Calculated properties

| Formula | Space group | System | Theory | Average volume per atom [Å³/atom] | expt. |
|---|---|---|---|---|---|
| Cd4Hg2STe5 | P3m1, no. 156 | - | DFT-PBEsol | 33 | - |
| 2H-WS2 | P63/mmc | at 4.5 GPa | MACE-MPA-0+D3(BJ) (machine-learned potential) | 17 | WS2 (P63/mmc) at ambient pressure: volume 17.68 Å³/atom (diffraction) |
| ScGaN2 | P4/nmm | - | PET-OMat-S (machine-learned potential) | 11 | - |
| BaFeTeO6 | P312 | - | PBEsol+U | 15 | - |